Simulation summary

Crystal	Symmetry	System	Functional	Remark	Result	lab value
UFe2Si2(103) surface	I4/mmm	-	RPBE	relaxed again to a c axis 6% shorter than its try's	RPBE Ead(CO) -0.65 eV	-
sample of germanium with an initial P concentration of 5×10¹⁹ cm⁻³ in the top 80 nm and 1×10¹⁶ cm⁻³ background Al, held at 560 °C for 1000 seconds	-	-	VASP (LDA)	-	active dopant concentration at zero depth 1.80 10¹⁹ cm⁻³	-
CH2-bridged silicon dimer functionalized with HO (left) and SH (right)	-	-	Quantum ESPRESSO (PBE, equivalent core)	-	Si 2p binding energy shift of the left atom 0.81 eV; Si 2p XPS shift of the right-hand atom 0.69 eV	-
Cs2ZnO2	Ibam	-	DFT (r2SCAN)	-	D_calc 5.32 g/cc; E_coh per atom 3.10 eV atom⁻¹	-
α-UO3	P-3m1	-	DFT (r2SCAN)	-	theoretical Eg^dir 2.21 eV	UO3 (P21): band gap = 2.17 eV (experimental value quoted from Idriss)
Li4MoO5	P-1	-	DFT (r2SCAN)	-	electron self-trapping energy 0.78 eV; electron polaron level below the CBM 1.82 eV; E_CBM − E_level for an electron self-trapped on molybdenum 1.82 eV	-
TiFeRuSi	F-43m	-	DFT (r2SCAN)	-	bulk modulus 254 GPa	-
BaAg4S3	P-1	-	r2SCAN+rVV10	-	magnetic moment per atom 0.0 μB per atom	-
ZnB2O4	R-3	-	DFT (r2SCAN)	-	magnetic moment per atom 0.0 μB per atom	-
Lu3InC	Pm-3m	-	DFT (r2SCAN)	-	formation energy -0.7 eV atom⁻¹	-
ZnS3	P-42_1m	neutral vacant Zn site	DFT (r2SCAN)	-	net magnetic moment of the vacancy supercell relative to the pristine supercell 1.95 μ_B	-
cristobalite-type BAsO4	I-4	-	r2SCAN+rVV10	-	magnetic moment per atom 0.0 μB per atom	-
Y3In5(111) surface	Cmcm	-	DFT (PBE)	-	E_surf 0.8 J/m^2	-
V2O3(SeO4)2	C2/c	-	an optimally tuned hybrid (PBE-based)	-	tuned short-range Fock exchange fraction α 29.1 %; spread Ω of the Wannier function used in the optimal tuning 1.54 Å²	-
ZnBeTe2	I-42d	-	DD-r2SCANH with spin-orbit coupling	-	theoretical band gap Eg 2.7 eV	-
GaP containing 1×10¹⁷ Zn atoms/cm³ and strained by +0.19%	-	-	VASP (r2SCAN)	-	dopant ionisation energy 58.1 meV; root mean square (RMS) radius 2.09 nm; freeze-out temperature 185 K	-
TlV6S8	P-3	-	DFT (r2SCAN)	-	maximum atomic magnetic moment μ_max 1.83 μ_B; magnetisation μ0M 0.00 T	-
LiPt2	Fd-3m	-	DFT (PBE)	-	magnetic moment per atom 0.0 μB per atom	-
SrCa2Sb2	P-3m1	-	hybrid DFT (HSE06)	-	theoretical Eg^dir 2.38 eV	-
Ag2ZnSiO4	I-4	-	hybrid DFT (HSE06)	-	theoretical band gap Eg 2.1 eV	-
LaPb2(001) surface	I4_1/amd	-	learned potential, on a structure that it relaxed and DFT didn't	-	H adsorption energy from a machine-learned potential (structure relaxed with the same potential) 0.03 eV; N adsorption energy from a machine-learned potential (structure relaxed with the same potential) -0.23 eV; ΔE_ads(H*) − ΔE_ads(N*) (MLFF energies, MLFF-optimised structures) 0.25 eV	-
Y6TeO12	R-3	ion: Cu, by: interstitial, directions: 1	r2SCAN (on a learned potential's structures, which DFT didn't relax again where its forces were small, with any size correction from that potential's own relaxations)	-	Cu interstitial migration energy Em 1.46 eV	-
Cu5In2Al3O10	C2/m	-	DFT (r2SCAN)	-	D_calc 5.78 g/cc; energy relative to competing phases 61 meV atom⁻¹; E_coh per atom 5.02 eV atom⁻¹	-
sodium-doped SnSe with a dopant concentration of 10^20 cm⁻³, grown at 610 °C and anion share 1	-	-	our DFT code (r2SCAN)	-	log10 of the hole concentration in cm⁻³ 20.31; log₁₀(compensating charge density/cm⁻³) 15.53; chemical-potential supersaturation -0.182 eV	-